Simulation summary

| Crystal | Symmetry | Case | Functional | Remark | Result | measured |
|---|---|---|---|---|---|---|
| PtFe2 | I41/amd | - | r2SCAN meta-GGA | - | calculated bandgap energy 0.00 eV | - |
| SnTaNbO6 | Cm | (010) surface, 7.7 Å film | DFT (PBEsol) | - | E_vac − E_VBM 6.04 eV | - |
| FeRuTi6 | I4/mmm | (100) facet, film thickness 6.3 Å | DFT (PBEsol) | - | work function 4.24 eV | - |
| Sr8BaAs6 | R-3 | neutral arsenic self-interstitial, 30 atoms/cell | DD-PBE0 | - | calculated largest spacing between adjacent energy levels near the Fermi level 0.793 eV; calculated occupied-unoccupied gap 0.000 eV | - |
| ZrBaO3 | I4/mcm | palladium atom occupying a zirconium lattice site, 1-in-6 replacement | DD-RSH-CAM | - | calculated largest spacing between adjacent energy levels near the Fermi level 3.942 eV; calculated occupied-unoccupied gap 3.942 eV | undoped ZrBaO3 (Pm-3m): band gap 5.1 eV (powder, UV-vis diffuse reflectance) |
| CdMg3Te4 | Pmm2 | - | PET-OMat-S (machine-learned potential) | - | mean atomic volume 35.0 Å^3/atom | - |
| TiIrAl5 | P4/mmm | Ag substituting for Ir, 1 in 4 | r2SCAN-L | doubtful: it includes the strain energy of another functional's geometry | energy of substitution 3.31 eV | - |
| InAgSr3 | - | film with its surfaces parallel to the (001) planes, ~11 Å thick ({110} of the parent tetragonal lattice), outermost In replaced by Tl | HSE06 hybrid DFT | - | calculated bandgap energy 0.00 eV | - |
| InNbHfC | P-3m1 | - | r2SCAN meta-GGA | - | unit-cell parameter a 3.247 Å; unit-cell edge length c 14.61 Å | - |
| SnPb2Br6 | R-3m | gallium atom occupying a tin lattice site, 1-in-4 replacement | DD-r2SCANH | doubtful | calculated largest spacing between adjacent energy levels near the Fermi level 1.495 eV | - |
| Ru3Ta2La | P4/mmm | neutral ruthenium antisite on the tantalum site, pure-element reservoirs, 24-atom supercell | HSE06 hybrid DFT | doubtful: it includes the strain energy of another functional's geometry | E_form 2.72 eV | - |
| HgCd2S3 | Cm | zinc atom occupying a cadmium lattice site (site 4 of 4), 1-in-12 replacement | Hartree-Fock | - | calculated largest spacing between adjacent energy levels near the Fermi level 8.153 eV; calculated occupied-unoccupied gap 8.153 eV | - |
| wurtzite MgSe | P63mc | - | HSE06 hybrid DFT | - | calculated largest spacing between adjacent energy levels near the Fermi level 3.651 eV; calculated occupied-unoccupied gap 3.651 eV | MgSe (zincblende, F-43m): band gap 4.0 eV |
| Ta2ZnO6 | P42/mnm | zirconium atom occupying a tantalum lattice site, 1-in-8 replacement | DFT (PBEsol) | - | calculated largest spacing between adjacent energy levels near the Fermi level 2.976 eV; calculated occupied-unoccupied gap 0.000 eV | undoped Ta2ZnO6 (Pbcn): band gap 4.36 eV |
| AlNiMoTa | F-43m | (110) facet, film thickness 4.3 Å | HSE06 hybrid DFT | - | calculated bandgap energy 0.00 eV | - |
| ordered Zn0.5Cd0.5GePAs | C2 | - | mTASK | - | calculated bandgap energy 1.42 eV | - |